formula  space group  case  method  remark  highest phonon wavenumber at q = 0 (without LO–TO splitting) [cm^-1]  measured
LiRuO3  Pmmm  -  MACE-MPA-0 (machine-learned potential)  without LO-TO splitting  780  -
HgSnBaO2Cl2  Cm  constrained to the SnPbHgO2Cl2 lattice  DFT-PBEsol  without LO-TO splitting  559  -
Hg2SnGeAs4  I-42m  -  DFT-PBEsol  without LO-TO splitting  248  -
Ru2WNbTa2  Cmmm  uniaxially strained by +3% along [001], zero transverse strain  DFT-PBEsol  without LO-TO splitting  228  -
MoNbZrP3  R3  constrained to the TaNbMoP3 lattice  DFT-r2SCAN  without LO-TO splitting  420  -
TiNa3KS4  P-43m  -  PET-MAD-S 1.6+D3(BJ) (machine-learned potential)  without LO-TO splitting  414  -
HgNa2Cs2P2  R-3m  -  PET-OMat-S+D3(BJ) (machine-learned potential)  without LO-TO splitting  333  -
MgSr2Sb2  Cmc2_1  -  DFT-r2SCAN  without LO-TO splitting  253  -
MgHg2Zn2Se5  I-4m2  -  HISS  without LO-TO splitting  323  -
FeY3Sb  Pm-3m  -  HSEsol  without LO-TO splitting  162  -
BS  P-3m1  -  rVV10  without LO-TO splitting  1012  BS (rhombohedral, gamma-GaS type, R-3m): highest zone-centre phonon 1047 cm⁻¹ (powder, 300 K, Raman spectroscopy)
alpha-ZnP2  P43212  +4.5% shear strain between [001] and [100]  DFT-r2SCAN  without LO-TO splitting  483  -
InLiK2Br2Cl4  P1  -  MACE-MPA-0 (machine-learned potential)  without LO-TO splitting  268  -
Na2AsPS4  P1  uniaxial strain ε = +2% along [001]  r²SCAN+D3(BJ)  without LO-TO splitting  512  -
Pd5Mo  P-62m  -  PET-OMAD-S (machine-learned potential)  without LO-TO splitting  232  -
ordered Zr0.25Ti0.75S2  R-3m  at a pressure of 1.5 GPa  DFT-r2SCAN  without LO-TO splitting  380  -
NbCrSr2O6  C2/m  uniaxial strain ε = +3% along [010]  PET-OMat-S+D3(BJ) (machine-learned potential)  not the ground state; without LO-TO splitting  799  -
kesterite-type SnZnCu2S4  -  uniaxial strain ε = +3% along [001]  HSE12s  without LO-TO splitting  359  unstrained SnZnCu2S4 (I-4): highest zone-centre phonon 352 cm⁻¹ (single crystal, polarised Raman scattering)
Cd2TaTi  P4/mmm  -  MACE-MPA-0 (machine-learned potential)  without LO-TO splitting  197  -
Ga2SbS4  I4/m  -  DFT-HSE06  without LO-TO splitting  396  -
PdIn3  Cmcm  -  DFT-PBEsol  without LO-TO splitting  209  -
Rh2Y2Mg  Immm  at a pressure of 1.5 GPa  DFT-PBEsol  without LO-TO splitting  331  -
Co2Mo  Cmcm  at a pressure of 5 GPa  MACE-MPA-0 (machine-learned potential)  without LO-TO splitting  225  -
Al2Nb5TiC4  P3m1  -  PET-OMAD-S (machine-learned potential)  without LO-TO splitting  622  -